First-principles data

- B2 NiAl [Pm-3m], (110) surface, 10.1 Å film: PBEsol average nearest-neighbor distance ⟨dNN⟩ 2.439 Å, slab thickness d between the centres of the outermost atoms 8.243 Å, smallest interatomic separation 2.392 Å
- Na4Br3F [Pm-3m]: PBE mean high-frequency relative permittivity 2.585, directionally averaged long-wavelength refractive index 1.608, birefringence (ne − no) 0.000
- YSc4AlN6 [Pm]: PBE E_f -1.66 eV per atom
- AgAl [R-3m], (10-11) surface, 5.1 Å film: LDA (remark: doubtful: it includes the strain energy of another functional's geometry) surface energy 1.10 J m-2
- CrB-type calcium monosilicide, (100) surface plane, film thickness 6.7 Å: LDA work function Φ 3.58 eV
- BaSrZrTiO6 [F-43m]: SevenNet-l3i5+D3(BJ) (machine-learned potential) V/N 13.6 A^3/atom
- Zr6C5N [P-31m]: r2SCAN (remark: doubtful: it includes the strain energy of another functional's geometry) E_f -1.03 eV per atom
- Ni2GaSb [Pmn21], (100) surface, 5.4 Å film: PBEsol average nearest-neighbor distance ⟨dNN⟩ 2.397 Å, slab thickness d between the centres of the outermost atoms 4.034 Å, smallest interatomic separation 2.354 Å
- SnSi2 [P-1]: PBEsol a-axis lattice constant 4.091 Å, unit-cell parameter b 5.818 Å, lattice constant c 7.050 Å, ρ 3.994 g/cm^3, average nearest-neighbor distance ⟨dNN⟩ 2.422 Å, mean Sn–neighbor distance (4 nearest neighbors) 2.636 Å
- Mg3Zn2CdTe6 [P31m], (10-10) surface plane, film thickness 6.7 Å: r2SCAN IP 5.92 eV
- Al6P5As [P3m1], neutral P vacancy (site 2 of 5), 36-atom cell: PBE largest local magnetic moment (spin contribution) 0.068 μ_B
- PtFe, film with its surfaces parallel to the (110) planes, approx. thickness 8 Å, Co instead of the outermost Fe: LDA net magnetic moment μ 1.35 μ_B/atom
- AlPO4 (aluminum orthophosphate) [P2_1], (001) surface plane, film thickness 13.5 Å: LAK IP 8.27 eV
- Al2PAs [R3m], (11-20) surface plane, film thickness 9.9 Å: PBE average nearest-neighbor distance ⟨dNN⟩ 2.393 Å, slab thickness d between the centres of the outermost atoms 8.579 Å, smallest interatomic separation 2.326 Å
- 6H-SiC [P63mc], neutral C vacancy (site 2 of 3), 48-atom cell: PBEsol mean radial shift ⟨Δr⟩ of the defect's first neighbours (negative if inward) 0.006 Å, maximum host-atom displacement 0.097 Å
- In5P4Sb [I-4m2], (100) surface, 8.5 Å film: PBEsol average nearest-neighbor distance ⟨dNN⟩ 2.554 Å, slab thickness d between the centres of the outermost atoms 7.642 Å, smallest interatomic separation 2.506 Å
- Sb2Se2Te [R3m], free-standing 2D crystal, 2 monolayers: r2SCAN+D3(BJ) (remark: doubtful) IP 4.60 eV
- rhombohedral bismuth iodide, free-standing 2D crystal, 4 monolayers: PBE+D3(BJ) calculated energy band gap 2.39 eV [lab value: BiI3 (6-layer polytype, R-3): band gap = 2.8 eV (film, 1 layer, scanning tunnelling spectroscopy)]
- rutile ZnF2 [P42/mnm], (001) surface, 7.8 Å film: LDA calculated minimum vertical band gap 4.135 eV [lab value: bulk ZnF2 (P42/mnm): band gap = 7.0 eV]
- GeS2 (germanium(IV) sulfide) [Fdd2]: PBEsol+D3(BJ) (remark: doubtful: it includes the strain energy of another functional's geometry) E_f -0.41 eV per atom [lab value: GeS2 (P21/c): formation enthalpy = -125 kJ/mol (at 298 K, by fluorine bomb calorimetry)]
- HfWN [P31m], O at the N position (O_N) (site 2 of 2), 1/9 substitution: WC N(E) within ~0.4 eV of EF 0.330 states/eV per atom
- GaAlPAs [P3m1], (11-20) surface plane, film thickness 3.9 Å: r2SCAN calculated minimum vertical band gap 2.357 eV
- ScPdZnAl [F-43m], (110) surface, 9.0 Å film: LDA work function Φ 3.94 eV
- YLuSc2O6 [R3]: SevenNet-0 (machine-learned potential) V/N 13.6 A^3/atom
- Lu2O3 [P-3m1], (0001) surface, 16.9 Å film: PBE (remark: doubtful: it includes the strain energy of another functional's geometry) surface energy 0.51 J m-2
- MgCdTe2 [R3m], Sb at the Mg position (Sb_Mg), -2% biaxial strain in the (0001) plane (cubic {111}), 1 in 7 substituted: PBE (remark: doubtful: it includes the strain energy of another functional's geometry) energy of substitution 3.21 eV
- Ga2AlSb3 [P3m1], neutral Al-on-Sb antisite (next to 4 Ga), 24-atom cell: PBEsol mean radial shift ⟨Δr⟩ of the defect's first neighbours (negative if inward) -0.104 Å, maximum host-atom displacement 0.116 Å
- HgZnTeSe [P3m1]: HSE06 calculated energy band gap 0.17 eV
- Hf2TiMoC4 [C2/m], (010) surface, 4.7 Å film: PBEsol work function Φ 3.86 eV
- ZrTi2C [P6_3/mmc], (11-20) surface plane, film thickness 7.6 Å: PW91 work function Φ 2.78 eV
- Al2SeS [P-6m2], neutral S vacancy, 32-atom cell, from the pure elements: SevenNet-l3i5 (machine-learned potential) (remark: doubtful: it includes the strain energy of another functional's geometry) energy of formation 3.70 eV
- Mo3SeS5, free-standing 2D crystal: PBEsol (remark: doubtful: it includes the strain energy of another functional's geometry) enthalpy of mixing from the two-dimensional end members MoS2 and MoSe2 of the same structure type -0.308 meV per atom